Simulation summary

## BaSrZnMoO6 in F-43m
SevenNet-0 (machine-learned potential) results
K_0: 122 GPa

## K2ZnSiS4 in I-4
DFT (LDA) results
theoretical band gap: 3.0 eV

## NaLaTe2 in R-3m
PET-OMat-S (machine-learned potential) results
remark: without LO-TO splitting
highest phonon wavenumber at q = 0 (without LO–TO splitting): 149 cm-1

## InAl2PAs2 in I-4m2
PET-OMat-S (machine-learned potential) results
enthalpy of formation: -0.4 eV/atom

## CaZn2Sn in Fm-3m
DFT (r2SCAN) results
room-temperature resistivity: 18 μΩ cm

## SrPbP in P4/nmm
OFR2 results
remark: doubtful: it includes the strain energy of another functional's geometry
enthalpy of formation: -0.8 eV/atom

## CsCl-type CoAl
DFT (r2SCAN) results
volume: 11 A^3/atom

## ordered Hf0.25Zr0.75Zn in Im-3m
DFT (r2SCAN) results
crystal density: 8.153 g/cm^3
average nearest-neighbor distance: 2.869 Å
cell length a: 6.625 Å
average of the 12 shortest interatomic distances from the Zr site: 3.016 Å

## SrLa3Al8 in P3m1
DFT (r2SCAN) results
phonon-induced electrical resistivity parallel to the basal plane at 300 K: 68.57 μΩ cm
ρ_c (phonon-limited, 300 K): 64.19 μΩ cm
λ_e-ph: 0.553
conduction-electron mean free path at 300 K: 3.702 nm

## HF in Cmc21, under an applied pressure of 1 GPa
HSE06+D3 results
remark: doubtful: two programs disagree under rVV10
cell length a: 4.997 Å
cell length b: 3.225 Å

## Au2Ge2BiSb in Pm, uniaxial strain ∥ [001]: -0.5%
DFT (PBEsol) results
remark: without LO-TO splitting
highest phonon wavenumber at q = 0 (without LO–TO splitting): 160 cm-1

## TaVIr6Al4 in I4/mmm, uniaxial strain ∥ [001]: +2.4%
SevenNet-0 (machine-learned potential) results
volume: 14 A^3/atom

## TiPt in P21/m
optB86b-vdW results
average DOS within approximately ±0.2 eV of the Fermi level: 0.883 states/eV per atom
average electron speed at the Fermi level: 3.499 10⁵ m/s

## ZrTiPbN2 in Cmcm
DFT (PBEsol) results
enthalpy of formation: -1.0 eV/atom

## Sc2HfIn3 in P4/mmm
PET-OMAD-S (machine-learned potential) results
K_0: 79 GPa

## delafossite AgAlO2 in R-3m
MVS results
theoretical band gap: 2.0 eV
lab value: optical gap 3.6 eV (powder, diffuse reflectance)

## Na2LaYTe4 in P2/m
DFT (PBEsol) results
max. Γ phonon freq. (computed cell): 176.3 cm-1

## BaPtNiAs2 in I-4m2
AM05 results
volume: 21 A^3/atom

## ZrV2GaN in Cmcm
r²SCAN+D3(BJ)-ATM results
volume: 13 A^3/atom

## chalcopyrite CdSnAs2 in I-42d, (110)-plane biaxial strain: -0.8%
DFT (LDA) results
remark: without LO-TO splitting
highest phonon wavenumber at q = 0 (without LO–TO splitting): 231 cm-1

## InAl3N3Sb in P3m1
DFT (LDA) results
enthalpy of formation: -0.7 eV/atom

## GeBi2S2Te2 in R3m
vdW-DF3-opt1 results
remark: without LO-TO splitting
highest phonon wavenumber at q = 0 (without LO–TO splitting): 235 cm-1

## Ti3Mo2 in I4/mmm
DFT (PBEsol) results
average DOS within approximately ±0.2 eV of the Fermi level: 1.614 states/eV per atom
single-crystal elastic constant C11: 225.9 GPa
single-crystal elastic constant C12: 116.8 GPa
single-crystal elastic constant C13: 125.4 GPa
single-crystal elastic constant C33: 197.3 GPa
single-crystal elastic constant C44: -12.76 GPa

## LiBiS in P21/m
vdW-DF3-opt2 results
enthalpy of formation: -0.8 eV/atom

## ordered PbSe0.8Te0.2 in C2/m, uniaxial strain ∥ [001]: -0.75%
DFT (r2SCAN) results
elastic strain energy: 0.244 meV/atom
tension-positive uniaxial stress: -0.340 GPa

## BeZnGe2Sb4 in I-4
SevenNet-l3i5 (machine-learned potential) results
lowest optical-branch frequency at the BZ center (negative for an imaginary mode): 41.70 cm-1

## ordered Mg0.5Zn0.5Se0.5Te0.5 in Cc
DFT (PBEsol) results
volume: 27 A^3/atom

## ordered TiPtGe0.5Si0.5 in R3m
DFT (PBEsol) results
remark: without LO-TO splitting
highest phonon wavenumber at q = 0 (without LO–TO splitting): 326 cm-1

## KLi2P in R-3m
DFT (r2SCAN) results
electron band mass: 0.28 m₀

## SrLuAgS3 in Cmcm
PET-OMAD-S (machine-learned potential) results
θ_D^el: 221.2 K

## BaAl2C2 in P-3m1, same cell size and shape as SrAl2C2
hybrid DFT (HSE06) results
remark: doubtful
theoretical band gap: 0.2 eV

## BaAu2Ga2 in I4/mmm
r²SCAN+SOC results
volume: 23 A^3/atom